Computed values

r²SCAN+rVV10 gives B2 AlCo [Pm$\bar{3}$m, cubic] an elastic modulus C$_{44}$ of 165.9 GPa, a Voigt-Reuss-Hill Poisson ratio ν$_{VRH}$ of 0.225, a longitudinal sound velocity v$_l$ (polycrystalline) of 7.755 km/s, a speed of sound (shear waves, polycrystal) of 4.620 km/s and a Debye temperature derived from elastic moduli of 681.0 K. In the lab, it shows a Debye temperature of 630 K (calorimetric, adiabatic low-temperature calorimetry).
PET-OMat-S (machine-learned potential) gives MgLiSb [P4/nmm, tetragonal] an elastic modulus C$_{44}$ of 12.18 GPa.
PET-OMAD-S (machine-learned potential) gives ordered Ge$_{1.5}$Sn$_{1.5}$N$_4$ [R3, rhombohedral] an elastic modulus C$_{44}$ of 49.95 GPa, a Voigt-Reuss-Hill Poisson ratio ν$_{VRH}$ of 0.323, a theoretical Vickers hardness (H$_v$, empirical model) of 7.713 GPa, a longitudinal sound velocity v$_l$ (polycrystalline) of 5.602 km/s, a speed of sound (shear waves, polycrystal) of 2.864 km/s and a Debye temperature derived from elastic moduli of 405.6 K.
PET-OMat-S (machine-learned potential) predicts that ordered Ge$_{2.5}$Si$_{0.5}$N$_4$ [R$\bar{3}$m, rhombohedral] has an elastic modulus C$_{44}$ of 152.4 GPa.
SevenNet-l3i5 (machine-learned potential) predicts that BAlAsSb [R3m] has an elastic modulus C$_{44}$ of 27.44 GPa.
SevenNet-l3i5 (machine-learned potential) gives Ni$_2$PtFe [R$\bar{3}$m, rhombohedral] an elastic modulus C$_{44}$ of 81.35 GPa, a Voigt-Reuss-Hill Poisson ratio ν$_{VRH}$ of 0.324, a longitudinal sound velocity v$_l$ (polycrystalline) of 4.822 km/s, a speed of sound (shear waves, polycrystal) of 2.461 km/s and a Debye temperature derived from elastic moduli of 353.8 K.
MACE-MPA-0 (machine-learned potential) gives PbZnZr$_4$C$_2$ [P$\bar{6}$m2, hexagonal] an elastic modulus C$_{44}$ of 49.74 GPa.
DFT (PBE) predicts that TiN [Fm$\bar{3}$m, cubic] (at the lattice parameters of HfN) has an elastic modulus C$_{44}$ of 134.4 GPa, a Voigt-Reuss-Hill Poisson ratio ν$_{VRH}$ of 0.158, a longitudinal sound velocity v$_l$ (polycrystalline) of 7.476 km/s, a speed of sound (shear waves, polycrystal) of 4.764 km/s and a Debye temperature derived from elastic moduli of 690.4 K. When unstrained TiN (Fm-3m) is measured, the Poisson's ratio is 0.222 (ceramic, hot isostatically pressed at 180 MPa, about 99.3% dense, vibrating discs), the longitudinal speed of sound is 9.4 km/s (Brillouin scattering), the transverse speed of sound is 5.72 km/s (Brillouin scattering) and the Debye temperature is 650 K. When unstrained TiN (cubic, Fm-3m) is measured, the C44 is 163 GPa.
PET-OMat-S (machine-learned potential) gives Ga$_4$Cu$_3$Ba [P4/mmm, tetragonal] an elastic modulus C$_{44}$ of 25.11 GPa, a Voigt-Reuss-Hill Poisson ratio ν$_{VRH}$ of 0.327, a longitudinal sound velocity v$_l$ (polycrystalline) of 3.620 km/s, a speed of sound (shear waves, polycrystal) of 1.837 km/s and a Debye temperature derived from elastic moduli of 228.4 K.
PET-OMAD-S (machine-learned potential) predicts that Al$_2$GaBN$_4$ [P3m1, trigonal] has an elastic modulus C$_{44}$ of 100.6 GPa.
DFT (PBE) predicts that MnPtF6 [R-3] (remark: not the ground state) has an elastic modulus C$_{44}$ of 34.18 GPa and a maximum local spin moment of 3.898 μB.
PET-OMat-S (machine-learned potential) predicts that FeTiSr$_2$O$_6$ [P4/mmm, tetragonal] has an elastic modulus C$_{44}$ of 98.92 GPa, a Voigt-Reuss-Hill Poisson ratio ν$_{VRH}$ of 0.241, a longitudinal sound velocity v$_l$ (polycrystalline) of 7.029 km/s, a speed of sound (shear waves, polycrystal) of 4.103 km/s and a Debye temperature derived from elastic moduli of 589.8 K.
EAM (force field) gives Al$_7$Ag [P$\bar{6}$m2, hexagonal] an elastic modulus C$_{44}$ of 16.74 GPa and a Voigt-Reuss-Hill Poisson ratio ν$_{VRH}$ of 0.366.
MACE-MPA-0 (machine-learned potential) gives VSiC$_2$ [P3m1, trigonal] an elastic modulus C$_{44}$ of 63.44 GPa.
PET-OMat-S (machine-learned potential) gives SnCdN$_2$ [P$\bar{4}$m2, tetragonal] (at the lattice parameters of ZnSnN$_2$) an elastic modulus C$_{44}$ of 48.94 GPa, a Voigt-Reuss-Hill Poisson ratio ν$_{VRH}$ of 0.425, a longitudinal sound velocity v$_l$ (polycrystalline) of 5.830 km/s, a speed of sound (shear waves, polycrystal) of 2.110 km/s and a Debye temperature derived from elastic moduli of 296.7 K.
PET-OMAD-S+D3(BJ) (machine-learned potential) predicts that Be$_3$CdSSe$_3$ [R3m, rhombohedral] has an elastic modulus C$_{44}$ of 30.81 GPa, a Voigt-Reuss-Hill Poisson ratio ν$_{VRH}$ of 0.305, a longitudinal sound velocity v$_l$ (polycrystalline) of 5.118 km/s, a speed of sound (shear waves, polycrystal) of 2.710 km/s and a Debye temperature derived from elastic moduli of 343.1 K.
PET-OMat-S (machine-learned potential) predicts that VTlC₂ [R3m, rhombohedral] has an elastic modulus C$_{44}$ of 40.98 GPa, a Voigt-Reuss-Hill Poisson ratio ν$_{VRH}$ of 0.330, a longitudinal sound velocity v$_l$ (polycrystalline) of 4.687 km/s, a speed of sound (shear waves, polycrystal) of 2.360 km/s and a Debye temperature derived from elastic moduli of 320.5 K.
PET-OMAD-S (machine-learned potential) predicts that SiC$_3$ [P$\bar{4}$m2, tetragonal] has an elastic modulus C$_{44}$ of 283.1 GPa, a Voigt-Reuss-Hill Poisson ratio ν$_{VRH}$ of 0.154, a theoretical Vickers hardness (H$_v$, empirical model) of 36.87 GPa, a longitudinal sound velocity v$_l$ (polycrystalline) of 13.33 km/s, a speed of sound (shear waves, polycrystal) of 8.526 km/s and a Debye temperature derived from elastic moduli of 1399 K.
PET-OMAD-S+D3(BJ) (machine-learned potential) gives Al$_4$In$_3$P$_3$As$_4$ [R3m, rhombohedral] an elastic modulus C$_{44}$ of 28.45 GPa, a Voigt-Reuss-Hill Poisson ratio ν$_{VRH}$ of 0.302, a theoretical Vickers hardness (H$_v$, empirical model) of 4.898 GPa, a longitudinal sound velocity v$_l$ (polycrystalline) of 5.150 km/s, a speed of sound (shear waves, polycrystal) of 2.745 km/s and a Debye temperature derived from elastic moduli of 319.8 K.
DFT (PBE) predicts that ZnPbSeTe [P3m1, trigonal] has an elastic modulus C$_{44}$ of -15.53 GPa.
SevenNet-0 (machine-learned potential) gives TiGaInAs$_3$ [P3m1, trigonal] an elastic modulus C$_{44}$ of 12.18 GPa.
DFT (PBE) gives TlPbI3 [Pm-3m] an elastic modulus C$_{44}$ of 1.87 GPa and a Voigt-Reuss-Hill Poisson ratio ν$_{VRH}$ of 0.344.
DFT (PBE) gives TaWV$_2$ [Fm$\bar{3}$m, cubic] an elastic modulus C$_{44}$ of 46.90 GPa, a Voigt-Reuss-Hill Poisson ratio ν$_{VRH}$ of 0.379, a longitudinal sound velocity v$_l$ (polycrystalline) of 4.778 km/s, a speed of sound (shear waves, polycrystal) of 2.110 km/s and a Debye temperature derived from elastic moduli of 285.8 K.
MACE-MPA-0 (machine-learned potential) predicts that V2SiN2S2 [P-6m2] has an elastic modulus C$_{44}$ of 50.56 GPa, a Voigt-Reuss-Hill Poisson ratio ν$_{VRH}$ of 0.311, a longitudinal sound velocity v$_l$ (polycrystalline) of 7.388 km/s, a speed of sound (shear waves, polycrystal) of 3.866 km/s and a Debye temperature derived from elastic moduli of 567.1 K.
MACE-MPA-0 (machine-learned potential) gives InGaAlSb3 [P3m1] an elastic modulus C$_{44}$ of 18.72 GPa, a Voigt-Reuss-Hill Poisson ratio ν$_{VRH}$ of 0.294, a theoretical Vickers hardness (H$_v$, empirical model) of 3.291 GPa, a longitudinal sound velocity v$_l$ (polycrystalline) of 3.860 km/s, a speed of sound (shear waves, polycrystal) of 2.086 km/s and a Debye temperature derived from elastic moduli of 218.6 K.
MACE-MPA-0 (machine-learned potential) predicts that AgNi [R$\bar{3}$m, rhombohedral] has an elastic modulus C$_{44}$ of 41.12 GPa.
SevenNet-0 (machine-learned potential) gives ordered InP$_{0.25}$As$_{0.75}$ [P3m1, trigonal] an elastic modulus C$_{44}$ of 16.59 GPa, a Voigt-Reuss-Hill Poisson ratio ν$_{VRH}$ of 0.316, a theoretical Vickers hardness (H$_v$, empirical model) of 2.780 GPa, a longitudinal sound velocity v$_l$ (polycrystalline) of 3.635 km/s, a speed of sound (shear waves, polycrystal) of 1.887 km/s and a Debye temperature derived from elastic moduli of 205.3 K.
MACE-MPA-0 (machine-learned potential) predicts that LaGdO2S [P3m1] has an elastic modulus C$_{44}$ of 62.58 GPa, a Voigt-Reuss-Hill Poisson ratio ν$_{VRH}$ of 0.281, a longitudinal sound velocity v$_l$ (polycrystalline) of 5.228 km/s, a speed of sound (shear waves, polycrystal) of 2.888 km/s and a Debye temperature derived from elastic moduli of 361.4 K.
DFT (PBEsol) gives SnZn3Hf4O12 [Im-3] an elastic modulus C$_{44}$ of 68.50 GPa, a Voigt-Reuss-Hill Poisson ratio ν$_{VRH}$ of 0.315, a longitudinal sound velocity v$_l$ (polycrystalline) of 6.088 km/s, a speed of sound (shear waves, polycrystal) of 3.164 km/s and a Debye temperature derived from elastic moduli of 463.5 K.
SevenNet-0 (machine-learned potential) gives ZrSiC2 [P-4m2] (remark: doubtful: it relaxed to a cell whose proportions differ from the given one's by over 8%) an elastic modulus C$_{44}$ of 54.69 GPa.
MACE-MPA-0 (machine-learned potential) predicts that Sn$_2$InCo [P$\bar{6}$m2, hexagonal] has an elastic modulus C$_{44}$ of 23.84 GPa, a Voigt-Reuss-Hill Poisson ratio ν$_{VRH}$ of 0.345, a longitudinal sound velocity v$_l$ (polycrystalline) of 3.403 km/s, a speed of sound (shear waves, polycrystal) of 1.657 km/s and a Debye temperature derived from elastic moduli of 196.7 K.
PET-MAD-S 1.6 (machine-learned potential) gives TaAl5 [P-3m1] an elastic modulus C$_{44}$ of 15.05 GPa, a Voigt-Reuss-Hill Poisson ratio ν$_{VRH}$ of 0.386, a longitudinal sound velocity v$_l$ (polycrystalline) of 5.324 km/s, a speed of sound (shear waves, polycrystal) of 2.293 km/s and a Debye temperature derived from elastic moduli of 303.8 K.